| Formula | Space group | System | observed | Method | Result |
|---|---|---|---|---|---|
| wurtzite ZnO | P63mc | (10-10) surface, 5.7 Å film | ionisation energy = 7.82 eV ((10-10) face) | DFT (LDA) | ionization energy 6.1 eV |
| SiO2 | Pna21 | (010) surface, 7.1 Å film | bulk SiO2 (P42/mnm): optical gap = 8.75 eV (single crystal, 290 K, optical absorption threshold) | HSE06@PBE | calculated minimum direct energy gap 5.531 eV |